Computed values

Crystal & Symmetry & System & Method & Remark & Result & experiment \\
\hline
distorted-rutile niobium(IV) oxide & I4$_{1}$/a & at 6 GPa & CAM-B3LYP & without LO-TO splitting & highest zone-center phonon frequency 898 cm-1 & - \\
tetradecafluoropentacene & P2$_{1}$/c & - & PET-MAD-S 1.6+D3(BJ) (machine-learned potential) & - & volume 10.9 Å³/atom & volume 11.07 Å³/atom (173 K, diffraction) \\
Mn$_{7}$In$_{2}$O$_{6}$ & C2/m & - & PET-OMat-S (machine-learned potential) & - & volume 15.5 Å³/atom & - \\
ilmenite LN & - & +1.5% uniaxial strain along [1-100] & HSE06 hybrid DFT & - & lattice constant a 5.243 Å; lattice constant c 14.27 Å; density 4.388 g/cm³; mean distance to the nearest neighbour 1.924 Å; shortest distance from Nb to its first shell of neighbours 1.870 Å; longest distance from Nb to its first shell of neighbours 2.130 Å & unstrained LiNbO3 (R-3): a = 5.212, c = 14.356 Å (diffraction); unstrained LiNbO3 (R3c): density 4.64 g/cm³ (298 K) \\